PET-OMAD-S+D3(BJ) (machine-learned potential) run on tungstenite (WS2) (P6_3/mmc), -3% uniaxial strain parallel to [1-100] finished: average lattice thermal conductivity at room temperature = 128.9 W/m·K, basal-plane (⊥ c) lattice thermal conductivity at room temperature = 189.8 W/m·K, lattice thermal conductivity κL along c at room temperature = 7.006 W/m·K, direction-averaged lattice contribution to the thermal conductivity at room temperature with every element isotopically pure = 168.0 W/m·K; vs observed: unstrained WS2 (P63/mmc): thermal conductivity 53 W/(m K) (bilayer), thermal conductivity 124 W/(m K) (in the basal plane, 295 K), thermal conductivity 2.9 W/(m K) (along c, 295 K, frequency-domain thermoreflectance)
r2SCAN run on Y2TaVO8 (I-4m2) finished: average lattice thermal conductivity at room temperature = 4.006 W/m·K, basal-plane (⊥ c) lattice thermal conductivity at room temperature = 3.800 W/m·K, lattice thermal conductivity κL along c at room temperature = 4.418 W/m·K, direction-averaged lattice contribution to the thermal conductivity at room temperature with every element isotopically pure = 4.008 W/m·K
PET-OMAD-S (machine-learned potential) run on tetragonal LiBeP (P4/nmm), -0.75% uniaxial strain parallel to [001] finished: average lattice thermal conductivity at room temperature = 10.71 W/m·K, basal-plane (⊥ c) lattice thermal conductivity at room temperature = 12.96 W/m·K, lattice thermal conductivity κL along c at room temperature = 6.223 W/m·K, direction-averaged lattice contribution to the thermal conductivity at room temperature with every element isotopically pure = 10.84 W/m·K
PET-OMAD-S (machine-learned potential) run on rhombohedral AlB4N5 (R3m), P = 5 GPa finished: average lattice thermal conductivity at room temperature = 180.2 W/m·K, basal-plane (⊥ c) lattice thermal conductivity at room temperature = 238.9 W/m·K, direction-averaged lattice contribution to the thermal conductivity at room temperature with every element isotopically pure = 215.4 W/m·K
PET-OMat-S+D3(BJ) (machine-learned potential) run on GaAl3As4 (P-43m) finished: average lattice thermal conductivity at room temperature = 42.29 W/m·K, direction-averaged lattice contribution to the thermal conductivity at room temperature with every element isotopically pure = 42.75 W/m·K
PET-OMat-S (machine-learned potential) run on trigonal ordered Al0.125Ga0.875N (P3m1) finished: average lattice thermal conductivity at room temperature = 107.9 W/m·K, basal-plane (⊥ c) lattice thermal conductivity at room temperature = 107.0 W/m·K, lattice thermal conductivity κL along c at room temperature = 109.6 W/m·K, direction-averaged lattice contribution to the thermal conductivity at room temperature with every element isotopically pure = 116.0 W/m·K
PBEsol run on tetragonal ZrTiSi2O8 (I-4m2) finished: average lattice thermal conductivity at room temperature = 9.919 W/m·K, basal-plane (⊥ c) lattice thermal conductivity at room temperature = 9.665 W/m·K, lattice thermal conductivity κL along c at room temperature = 10.43 W/m·K, direction-averaged lattice contribution to the thermal conductivity at room temperature with every element isotopically pure = 9.993 W/m·K
PET-OMat-S (machine-learned potential) run on rhombohedral ordered In0.5Al0.5N (R3m) finished: average lattice thermal conductivity at room temperature = 75.49 W/m·K, basal-plane (⊥ c) lattice thermal conductivity at room temperature = 81.93 W/m·K, lattice thermal conductivity κL along c at room temperature = 62.59 W/m·K, direction-averaged lattice contribution to the thermal conductivity at room temperature with every element isotopically pure = 76.34 W/m·K
PET-OMAD-S (machine-learned potential) run on trigonal YAlN2 (P3m1), -0.5% (10-10) biaxial strain finished: average lattice thermal conductivity at room temperature = 18.56 W/m·K, basal-plane (⊥ c) lattice thermal conductivity at room temperature = 19.94 W/m·K, lattice thermal conductivity κL along c at room temperature = 15.81 W/m·K, direction-averaged lattice contribution to the thermal conductivity at room temperature with every element isotopically pure = 18.57 W/m·K
r2SCAN run on Cu2ZnPbSe4 (I-42m) (remark: doubtful; metallic, and in good metals electrons carry most of the heat; the lattice part leaves out scattering by electrons, so may be too high) finished: average lattice thermal conductivity at room temperature = 5.372 W/m·K, basal-plane (⊥ c) lattice thermal conductivity at room temperature = 5.595 W/m·K, lattice thermal conductivity κL along c at room temperature = 4.927 W/m·K, direction-averaged lattice contribution to the thermal conductivity at room temperature with every element isotopically pure = 5.417 W/m·K
PET-OMAD-S+D3(BJ) (machine-learned potential) run on orthorhombic ScGa2N3 (Cmc2_1) finished: average lattice thermal conductivity at room temperature = 58.57 W/m·K, direction-averaged lattice contribution to the thermal conductivity at room temperature with every element isotopically pure = 61.80 W/m·K
PET-OMat-S (machine-learned potential) run on monoclinic MgCd2Se2Te (Cm) finished: average lattice thermal conductivity at room temperature = 4.484 W/m·K, direction-averaged lattice contribution to the thermal conductivity at room temperature with every element isotopically pure = 4.565 W/m·K
PET-OMAD-S (machine-learned potential) run on rhombohedral ordered SrSe0.5Te0.5 (R-3m) finished: average lattice thermal conductivity at room temperature = 6.402 W/m·K, basal-plane (⊥ c) lattice thermal conductivity at room temperature = 6.026 W/m·K, lattice thermal conductivity κL along c at room temperature = 7.154 W/m·K, direction-averaged lattice contribution to the thermal conductivity at room temperature with every element isotopically pure = 6.602 W/m·K
PET-OMat-S (machine-learned potential) run on hexagonal CrSi2, P = 15 GPa finished: average lattice thermal conductivity at room temperature = 31.26 W/m·K, basal-plane (⊥ c) lattice thermal conductivity at room temperature = 29.53 W/m·K, lattice thermal conductivity κL along c at room temperature = 34.71 W/m·K, direction-averaged lattice contribution to the thermal conductivity at room temperature with every element isotopically pure = 32.99 W/m·K; vs observed: CrSi2 (P6222) at ambient pressure: thermal conductivity 11.7 W/(m K) (polycrystal, 94% dense, 300 K, less the electrons' part, laser flash), thermal conductivity 10.5 W/(m K) (single crystal, in the basal plane, 300 K, less the electrons' part), thermal conductivity 14.5 W/(m K) (single crystal, along c, 300 K, less the electrons' part)
PET-OMat-S (machine-learned potential) run on wurtzite BeTe, +1.5% (11-20) biaxial strain finished: average lattice thermal conductivity at room temperature = 52.21 W/m·K, basal-plane (⊥ c) lattice thermal conductivity at room temperature = 53.13 W/m·K, lattice thermal conductivity κL along c at room temperature = 50.38 W/m·K, direction-averaged lattice contribution to the thermal conductivity at room temperature with every element isotopically pure = 93.94 W/m·K
r2SCAN run on tetragonal KNaO (P4/nmm) finished: average lattice thermal conductivity at room temperature = 2.431 W/m·K, basal-plane (⊥ c) lattice thermal conductivity at room temperature = 2.750 W/m·K, lattice thermal conductivity κL along c at room temperature = 1.792 W/m·K, direction-averaged lattice contribution to the thermal conductivity at room temperature with every element isotopically pure = 2.433 W/m·K